How well do first-principles methods describe GdRuSi (P4/nmm)?

Volume: lab: 19.11 Å³/atom (diffraction) | calculated: DFT-PBEsol 19.04 Å³/atom; DFT-r2SCAN 19.62 Å³/atom; MACE-MPA-0 (machine-learned potential) 19.78 Å³/atom
Lattice constant a: lab: 4.192 Å (CeFeSi type, 298 K, X-ray powder diffraction); 4.173 Å (CeFeSi type) | calculated: DFT-PBEsol 4.167 Å
Lattice constant c: lab: 6.586 Å (CeFeSi type) | calculated: DFT-PBEsol 6.578 Å
Net moment: lab: 2.3 μB (saturation moment per atom, CeFeSi type, 4 K, approximate, field-oriented free powder, magnetometry); 2.133 μB (saturation moment per atom, magnetization) | calculated: r²SCAN+SOC 2.549 μB/atom; v2-sregTM 2.501 μB/atom; DFT-PBEsol 2.461 μB/atom; DFT (LDA) 2.409 μB/atom; DFT-r2SCAN 2.567 μB/atom